Computed values

According to PBE, the (001) NbV2Si6 surface (C222) (19.4 Å film) has a surface energy σ of 2.18 J/m².

In the lab, bulk MoP (P-6m2) shows a band gap of 0 eV (a metal, no gap). At the WC level, the (11-20) MoP surface (P-6m2) (4.8 Å film) shows a calculated band gap Eg of 0.00 eV.

At the PBE+D3(BJ) level, a sheet of 6R-PbI2 (R-3m) (2 layers) shows an electron band mass of 0.26 m₀.

According to PBEsol+D3, the (11-20) GaAl4P5 surface (R3m) (3.9 Å film) (remark: doubtful: it includes the strain energy of another functional's geometry) has a surface energy σ of 0.98 J/m².

According to r2SCAN, the (110) antifluorite Mg2Sn surface (Fm-3m) (9.5 Å film) has an electron affinity χ of 3.31 eV.

According to r2SCAN, the (10-11) CaZn2Sb2 surface (P-3m1) (3.5 Å film) has an electron affinity χ of 3.45 eV.

According to PBEsol, the (010) GeSi2N4 surface (P21/m) (5.9 Å film) has an ionization potential (IP) of 6.24 eV.

According to r2SCAN, the (110) Mg2AgZn surface (Fm-3m) (9.4 Å film) has a WF of 4.05 eV.

According to PBEsol, a (110)-oriented slab of InN (about 11 Å thick) has a lattice parameter along the a axis of 3.528 Å, a cell parameter along the b axis of 4.989 Å, an average nearest-neighbour interatomic distance of 2.120 Å and a height difference Δz between the highest and lowest atoms of 8.930 Å.

At the PBE level, Mg2SSe (P-4m2) shows an average volume per atom of 25.5 Å³ per atom.

At the PBEsol level, a neutral P vacancy (next to 1 Ga and 3 In) in In2GaP3 (P3m1) (24-atom cell) (remark: doubtful) shows a total magnetization of the cell of 0.443 Bohr magnetons and a highest spin magnetic moment among all atomic sites of 0.045 Bohr magnetons.

In the lab, GaAlO3 (alloy, R-3c) shows a band gap of 6.45 eV (film, XPS energy-loss onset). At the PBEsol level, substitutional Zn on the Al site (ZnAl) (site 2 of 2) in GaAlO3 (R3) (1 in 8) shows a calculated largest gap near EF of 3.572 eV and a calculated energy separation between the highest filled and lowest empty states of 0.000 eV.